First-principles data

| Compound | Symmetry | Case | Functional | Remark | Result | experimental value |
|---|---|---|---|---|---|---|
| Zr4CN3 | Pm-3m | on the lattice of Ti4CN3 | revPBE | - | electronic density of states near the Fermi level (within about 0.2 eV) 0.243 states/eV per atom | - |
| cubic LaH<sub>2</sub> | - | -0.5% equibiaxial strain in (001) | WC | - | electronic density of states near the Fermi level (within about 0.2 eV) 0.317 states/eV per atom; Fermi velocity averaged over the Fermi surface 5.083 10⁵ m/s | - |
| Cr3Si-type V<sub>3</sub>Co | - | keeping the V<sub>3</sub>Ir lattice | BLYP | - | electronic density of states near the Fermi level (within about 0.2 eV) 1.020 states/eV per atom; largest on-site spin moment 0.000 μB | - |
| β-PdCu | - | +3% equibiaxial strain in (110) | DFT (PBEsol) | doubtful | electronic density of states near the Fermi level (within about 0.2 eV) 0.671 states/eV per atom | - |
| Pt | - | at 20 GPa | DFT-LDA | - | electronic density of states near the Fermi level (within about 0.2 eV) 1.582 states/eV per atom; Fermi velocity averaged over the Fermi surface 4.861 10⁵ m/s; ħω_p (directional average) 9.614 eV; ρ<sub>0λ</sub> averaged over transport directions 3.257 10⁻¹⁶ Ω m² | Pt (Fm-3m) at ambient pressure: plasma energy 5.15 eV (Drude fit by eye to infrared optical constants) |
| ZrTa<sub>2</sub>C<sub>3</sub> | P-3m1, No. 164 | - | DFT (PBEsol) | - | electronic density of states near the Fermi level (within about 0.2 eV) 0.287 states/eV per atom; ħω_p (directional average) 6.271 eV; Drude ħω_p (ab-plane component) 6.226 eV; c-axis Drude plasma frequency 6.361 eV; ρ<sub>0λ</sub> averaged over transport directions 9.991 10⁻¹⁶ Ω m²; basal-plane resistivity scaling figure of merit (ρ<sub>0λ</sub>) 10.10 10⁻¹⁶ Ω m² | - |
| AuIn2 | Fm-3m | - | DFT (PBEsol) | - | electronic density of states near the Fermi level (within about 0.2 eV) 0.347 states/eV per atom; Fermi velocity averaged over the Fermi surface 11.38 10⁵ m/s; Hill-averaged shear modulus G<sub>H</sub> 22.47 GPa; Hill-averaged Young's modulus 61.03 GPa; stiffness matrix element C11 96.64 GPa; stiffness matrix element C12 59.08 GPa | - |
| MoTiC<sub>2</sub> | R-3m, No. 166 | keeping the MoVC<sub>2</sub> lattice | DFT (PBEsol) | - | electronic density of states near the Fermi level (within about 0.2 eV) 0.310 states/eV per atom; Fermi velocity averaged over the Fermi surface 5.699 10⁵ m/s | - |